- K4I2O9 (P63/mmc): r2SCAN volume per atom 17.1 Å^3/atom [observed: volume 17.10 Å³/atom (diffraction)]
- PbFe2(AsO4)2(OH)2 (C2/m): r²SCAN+U volume per atom 11.6 Å^3/atom [observed: volume 11.50 Å³/atom (diffraction)]
- Y2ZnMnO6 (P21/c): r²SCAN+U volume per atom 11.0 Å^3/atom
- LiSbO3 (lithium antimonate) (Pnna): r2SCAN volume per atom 10.8 Å^3/atom [observed: volume 10.78 Å³/atom (diffraction)]
- GaCr(BO3)2 (R-3): r²SCAN+U volume per atom 8.6 Å^3/atom
- La2CoCrO6 (R-3): r²SCAN+U volume per atom 11.4 Å^3/atom
- IrSiS (P21/c): r2SCAN volume per atom 15.9 Å^3/atom
- Ba5Ti2N6 (P-1): r2SCAN volume per atom 20.1 Å^3/atom
- BiMgO3 (Pnma): r2SCAN volume per atom 11.9 Å^3/atom
- Ba2CdB6O12 (R-3): r2SCAN volume per atom 12.2 Å^3/atom
- Sr2ZrGeO6 (Fm-3m): r2SCAN volume per atom 12.4 Å^3/atom
- Bi2W2O9 (Pbcn): r2SCAN volume per atom 13.6 Å^3/atom [observed: volume 13.41 Å³/atom (298 K, diffraction)]
- Ga2S3 (gallium(III) sulfide) (I41md): r²SCAN+rVV10 volume per atom 23.9 Å^3/atom [observed: Ga2S3 (Cc): volume 21.34 Å³/atom (294 K, diffraction)]
- FeIr3 (Pm-3m): r2SCAN volume per atom 13.8 Å^3/atom
- Sc2SnTe4 (C2/m): r²SCAN+rVV10 volume per atom 31.8 Å^3/atom
- huntite-type terbium aluminum borate: r2SCAN volume per atom 9.0 Å^3/atom [observed: volume 9.06 Å³/atom (100 K, diffraction)]
- CdIn4As4S (R3m): r²SCAN+rVV10 volume per atom 27.6 Å^3/atom
- Mg2AlCr3S8 (R-3m): r2SCAN volume per atom 18.8 Å^3/atom
- Hg4Te3Se (Pmn21): r²SCAN+rVV10 volume per atom 33.3 Å^3/atom
- Nd3GaO6 (Cmc21): r2SCAN volume per atom 14.9 Å^3/atom [observed: volume 14.77 Å³/atom (diffraction)]
- SrNb2O6 (strontium metaniobate) (Pbam): r2SCAN volume per atom 13.4 Å^3/atom [observed: SrNb2O6 (P21/c): volume 13.18 Å³/atom (diffraction)]
- La3PtGa5O14 (P321): r2SCAN volume per atom 13.2 Å^3/atom
- C6H12Li2O12S2 (P-1): r²SCAN+rVV10 volume per atom 8.8 Å^3/atom [observed: volume 9.38 Å³/atom (295 K, diffraction)]
- Sr4BiO7 (P21): r2SCAN volume per atom 16.2 Å^3/atom
- Dy2OS2 (P21/c): r2SCAN volume per atom 19.2 Å^3/atom [observed: volume 19.29 Å³/atom (diffraction)]
- Ti2OF5 (Imm2): r²SCAN+U volume per atom 14.1 Å^3/atom
- Pr2Ru3Ge5 (P4/mnc): r2SCAN volume per atom 18.2 Å^3/atom [observed: volume 17.77 Å³/atom (298 K, diffraction)]
- CuMn2(PO4)2 (P-1): r²SCAN+U volume per atom 11.8 Å^3/atom
- CaNiF5 (C2/c): r²SCAN+U volume per atom 13.6 Å^3/atom
- MoNi3 (Pmmn): r2SCAN volume per atom 11.5 Å^3/atom [observed: volume 11.90 Å³/atom (diffraction)]
- calcite CaCO3 (R-3c): r2SCAN volume per atom 12.3 Å^3/atom [observed: volume 12.20 Å³/atom (diffraction)]
- La6MgGe2S14 (P3): r2SCAN volume per atom 23.8 Å^3/atom